Computed values

Compound, Symmetry, Case, Theory, Remark, Result, expt.
ordered Ta0.25Nb0.75N, "C2, no. 5", "ordering with C2 symmetry, 44% of pairs unlike", PET-OMat-S (machine-learned potential), -, arithmetic mean of the Voigt and Reuss shear moduli 218.1 GPa; Hill-averaged Young's modulus 534.8 GPa; highest phonon frequency at q = 0 for the cell used in the calculation 611.4 1/cm; energy per atom referenced to the C2-ordered phase with 50% unlike pairs -0.050 meV/atom, -
NiP2O6, P-31m, -, DFT (PBEsol), not the ground state, arithmetic mean of the Voigt and Reuss shear moduli 128.4 GPa; Hill-averaged Young's modulus 319.4 GPa; C11 525.6 GPa; C12 174.6 GPa; C13 79.23 GPa; C33 277.2 GPa, -
HgMnTe2, "R3m, no. 160", -, PET-OMat-S (machine-learned potential), not the ground state, arithmetic mean of the Voigt and Reuss shear moduli 12.47 GPa; Hill-averaged Young's modulus 33.43 GPa; C11 56.10 GPa; C12 27.37 GPa; C13 22.90 GPa; C33 56.14 GPa, -
rock-salt VN, Fm-3m, -, GFN1-xTB (tight binding), -, arithmetic mean of the Voigt and Reuss shear moduli 46.52 GPa; Hill-averaged Young's modulus 127.1 GPa; C11 209.2 GPa; C12 133.2 GPa; C44 53.23 GPa; Voigt-Reuss-Hill Poisson ratio ν_VRH 0.366, "shear modulus = 159 GPa (isotropic average), Young's modulus = 357 GPa (NaCl type); VN (Fm-3m): C11 = 533 GPa (film, line-focus acoustic microscopy), C12 = 135 GPa (film, line-focus acoustic microscopy), Poisson's ratio = 0.256 (film, VRH average of measured elastic constants); VN (cubic, Fm-3m): C44 = 132 GPa (epitaxial single-crystal film on MgO(001), 2.6 um thick, SAW velocity directional variation)"
Fe7Ru, P-6m2, -, PET-OMat-S (machine-learned potential), -, arithmetic mean of the Voigt and Reuss shear moduli 121.0 GPa; Hill-averaged Young's modulus 267.3 GPa; C11 319.1 GPa; C12 54.07 GPa; C13 14.37 GPa; C33 231.4 GPa, -
CdGeSi2O7, "C2, no. 5", -, MACE-MPA-0 (machine-learned potential), -, arithmetic mean of the Voigt and Reuss shear moduli 55.82 GPa; Hill-averaged Young's modulus 149.8 GPa, -
TiAg, "Pm-3m, no. 221", in the LuAg lattice, MACE-MPA-0 (machine-learned potential), -, arithmetic mean of the Voigt and Reuss shear moduli 13.11 GPa; Hill-averaged Young's modulus 32.47 GPa; C11 25.50 GPa; C12 18.33 GPa; C44 28.72 GPa; Voigt-Reuss-Hill Poisson ratio ν_VRH 0.239, -
Ga3As2Sb, "I-4m2, no. 119", in the Al3As2Sb lattice, DFT-LDA, -, arithmetic mean of the Voigt and Reuss shear moduli 39.76 GPa; Hill-averaged Young's modulus 98.53 GPa; C11 122.5 GPa; C12 22.90 GPa; C13 43.86 GPa; C33 99.95 GPa, -
Nb, -, -, GFN1-xTB (tight binding), -, arithmetic mean of the Voigt and Reuss shear moduli 35.87 GPa; Hill-averaged Young's modulus 95.99 GPa; C11 140.7 GPa; C12 77.88 GPa; C44 39.17 GPa; Voigt-Reuss-Hill Poisson ratio ν_VRH 0.338, "shear modulus = 37.5 GPa (bcc, polycrystal, 298 K), Young's modulus = 103 GPa (bcc, 298 K), C11 = 250.3 GPa (single crystal, 77 K, ultrasonic pulse-echo), C12 = 134 GPa (cubic, single crystal, 298 K), C44 = 28.7 GPa (single crystal, 300 K), Poisson's ratio = 0.39 (bcc)"
RuNiSi2, "Pmn2_1, no. 31", -, DFT (PBE), -, arithmetic mean of the Voigt and Reuss shear moduli 111.7 GPa; Hill-averaged Young's modulus 281.2 GPa; Voigt-Reuss-Hill Poisson ratio ν_VRH 0.259; isotropic aggregate VP 7.057 km s⁻¹; polycrystalline transverse sound velocity 4.025 km s⁻¹; elastic Debye temperature θD 566.4 K, -
InGaSeTe, P-6m2, -, PBE+D3(BJ), -, arithmetic mean of the Voigt and Reuss shear moduli 15.44 GPa; Hill-averaged Young's modulus 38.87 GPa; C11 67.60 GPa; C12 19.62 GPa; C13 10.86 GPa, -
LiAg2Tl, "I4/mmm, no. 139", -, SevenNet-l3i5 (machine-learned potential), -, arithmetic mean of the Voigt and Reuss shear moduli 11.80 GPa; Hill-averaged Young's modulus 32.97 GPa; C11 62.71 GPa; C12 46.00 GPa; C13 48.71 GPa; C33 66.71 GPa, -
MgCuZnO3, "P3m1, no. 156", in the MgCdZnO3 lattice, MACE-MPA-0 (machine-learned potential), -, arithmetic mean of the Voigt and Reuss shear moduli 37.96 GPa; Hill-averaged Young's modulus 95.65 GPa; C11 138.1 GPa; C12 47.52 GPa; C13 25.62 GPa; C33 127.0 GPa, -
ordered GaP0.8As0.2, "Imm2, no. 44", -, PET-OMat-S+D3(BJ) (machine-learned potential), -, arithmetic mean of the Voigt and Reuss shear moduli 48.10 GPa; Hill-averaged Young's modulus 119.7 GPa, -
HfZr3O8, Immm, -, MACE-MPA-0 (machine-learned potential), -, arithmetic mean of the Voigt and Reuss shear moduli 89.98 GPa; Hill-averaged Young's modulus 234.6 GPa, -
2H-InAs, -, -, GFN1-xTB (tight binding), -, arithmetic mean of the Voigt and Reuss shear moduli 14.65 GPa; Hill-averaged Young's modulus 40.25 GPa; C11 73.60 GPa; C12 44.41 GPa; C13 37.86 GPa; C33 90.75 GPa, "InAs (F-43m): shear modulus = 29.5 GPa (isotropic average of measured elastic constants), Young's modulus = 74 GPa"
Zr3Co3Ge2Si, P-6, -, SevenNet-0 (machine-learned potential), -, arithmetic mean of the Voigt and Reuss shear moduli 49.83 GPa; Hill-averaged Young's modulus 135.0 GPa; C11 205.3 GPa; C12 117.2 GPa; C13 136.6 GPa; C33 201.6 GPa, -
Co2ZrV2, "I4/mmm, no. 139", -, PET-OMat-S (machine-learned potential), -, arithmetic mean of the Voigt and Reuss shear moduli 34.95 GPa; Hill-averaged Young's modulus 97.51 GPa; C11 177.5 GPa; C12 141.9 GPa; C13 138.2 GPa; C33 204.8 GPa, -
B1 InN, -, -, r2SCAN meta-GGA, -, arithmetic mean of the Voigt and Reuss shear moduli 109.3 GPa; Hill-averaged Young's modulus 274.2 GPa; C11 293.1 GPa; C12 132.1 GPa; C44 134.2 GPa, -
Cu7Zn, "P2/m, no. 10", -, MACE-MPA-0 (machine-learned potential), -, arithmetic mean of the Voigt and Reuss shear moduli 43.58 GPa; Hill-averaged Young's modulus 117.1 GPa, -
anti-K2NiF4-type Ca4P2O, -, -, DFT-LDA, -, arithmetic mean of the Voigt and Reuss shear moduli 49.04 GPa; Hill-averaged Young's modulus 119.2 GPa; C11 157.0 GPa; C12 22.28 GPa; C13 32.89 GPa, -
ZrWTe8, "P422, no. 89", -, MACE-MPA-0 (machine-learned potential), -, arithmetic mean of the Voigt and Reuss shear moduli 25.77 GPa; Hill-averaged Young's modulus 62.97 GPa; C11 77.84 GPa; C12 22.92 GPa; C13 9.96 GPa; C33 98.62 GPa, -
Sr3CdF8, "Pm-3m, no. 221", -, PET-MAD-S 1.6 (machine-learned potential), -, arithmetic mean of the Voigt and Reuss shear moduli 31.62 GPa; Hill-averaged Young's modulus 83.92 GPa; C11 135.7 GPa; C12 53.48 GPa; C44 26.50 GPa; Voigt-Reuss-Hill Poisson ratio ν_VRH 0.327, -
gahnite (ZnAl2O4), -, -, r2SCAN meta-GGA, -, arithmetic mean of the Voigt and Reuss shear moduli 109.7 GPa; Hill-averaged Young's modulus 280.9 GPa; C11 306.0 GPa; C12 166.2 GPa; C44 148.5 GPa, "shear modulus = 95.1 GPa (gahnite, Voigt-Reuss-Hill average, Brillouin scattering), Young's modulus = 242 GPa (spinel, ceramic, fully dense), C11 = 295 GPa (spinel, single crystal, 298 K, Brillouin scattering), C12 = 163 GPa (spinel, single crystal, 298 K, Brillouin scattering), C44 = 139 GPa (spinel, single crystal, 298 K, Brillouin scattering)"